r2SCAN+rVV10 run on orthorhombic Br4CrK2 (Cmce, #64) finished: formation energy per atom = -1.55 eV per atom
DFT-PBE run on D03-ordered CoFe3 finished: net magnetic moment μ = 2.32 μB per atom; vs lab value: CoFe3 (phase not stated): saturation moment per atom = 2.5 μB (approximate peak value of Fe-Co alloys near this composition)
hybrid DFT (HSE06) run on GeCl2 (Pnma) finished: calculated energy gap = 3.85 eV
DFT (r2SCAN) run on monoclinic Cl3K (P2/m, #10) finished: average volume per atom = 32.7 Å³/atom
DFT (r2SCAN) run on tetragonal LiMnO2 (I4_1/a, #88) finished: average volume per atom = 9.1 Å³/atom; vs lab value: LiMnO2 (Pmmn): volume = 9.23 Å³/atom (diffraction)
DFT (r2SCAN) run on tetragonal CoLa2O2S2 (P4_2/nmc, #137) finished: average volume per atom = 18.8 Å³/atom
r2SCAN linear response, Monte Carlo run on Cr2CCl2 (P-3m1), transition: Néel finished: AFM transition temperature T_N from linear-response Jij = 1258 K
r2SCAN+U run on tetragonal AlBa2MoO6 (I4/mmm, #139) finished: crystal density = 6.54 g/cm³, energy relative to the most stable decomposition products = 51 meV atom⁻¹